First-principles data

With GGA-PBEsol, we obtain for KAlTe₂ (I4/mcm) (under biaxial strain of -1% in the (001) plane) a volume of 30.7 Å³ per atom.
Calculations on SnSi₅C₆ (P3m1) (at p = 6 GPa) with GW (G0W0@PBEsol) yield a computed smallest direct gap of 3.157 eV.
With GGA-PBE, we obtain for Fe₅Co₄Pt₂Ni₃ (P4mm) (+3% strain applied along the [001] axis) a density of states within about 0.4 eV of the Fermi level of 1.022 states/eV per atom, a spin polarisation near the Fermi level of -58.79 %, a largest spin moment on one atom of 2.827 μB, an energy relative to the unstrained cell of 2.755 meV/atom and a uniaxial stress, positive in tension of 2.031 GPa.
Calculations on W₃Co₈Al (R3m) with GGA-PBE yield a magnetic moment of 0.41 μB per atom.
With GGA-PBE, we obtain for Li₂AgAl (Fm-3m) an elastic constant C44 of 49.11 GPa and a Poisson's ratio (Hill average) of 0.307.
Calculations on NaInZr2O6 (P4/mmm) with revPBE (remark: doubtful) yield a density of states within about 0.2 eV of the Fermi level of 0.061 states/eV per atom.
Calculations on bixbyite In2O3 (Ia-3) with optB88-vdW (remark: doubtful: it includes the strain energy of another functional's geometry) yield a formation energy of -1.81 eV per atom. In experiments on it, the formation enthalpy is -925.8 kJ/mol, or -1.919 eV/atom (298 K, Kubaschewski thermochemical tables).
Calculations on Cu₂CdGeTe₄ (I-4) with PBEsol0 yield a computed smallest direct gap of 0.953 eV.